DFT results

formula, space group, system, functional, average volume per atom [Å^3/atom], expt.
LiGaSTe, #39, -, PBEsol, 25, -
SnSi3Ge4, #38, under biaxial strain of -1.2% in the (010) plane, MACE-MPA-0 (machine-learned potential), 23, -
CaOsO3, I4/mcm, +0.75% uniaxial strain along [110], PBE, 12, -
GeSi7, P-4m2, -3% biaxial strain in the (001) plane, revPBE, 20, -
alpha-elemental iron, -, "initial space group Fmmm, No. 69", MEAM (force field), 12, "volume 11.78 Å³/atom (298 K, diffraction)"
TiF2Br2, #65, under biaxial strain of +1% in the (010) plane, PET-OMAD-S+D3(BJ) (machine-learned potential), 24, -
intermetallic TaNbW2, #12, "C2/m ordered phase, 44% dissimilar pairs", PBE, 17, -
intermetallic CoNi, #10, -, MEAM (force field), 11, -
ScIn2Ga3N6 (scandium indium gallium nitride), #157, -, MACE-MPA-0 (machine-learned potential), 14, -
SiHfO4, #65, -, revTPSS, 10, SiHfO4 (I41/amd): volume 10.73 Å³/atom (diffraction)
MoWS4 (molybdenum tungsten sulfide), #187, under biaxial strain of -2% in the (0001) plane, PET-MAD-S 1.6+D3(BJ) (machine-learned potential), 17, -
Bi5AsSe3Te3, P3m1, -, GFN1-xTB (tight binding), 27, -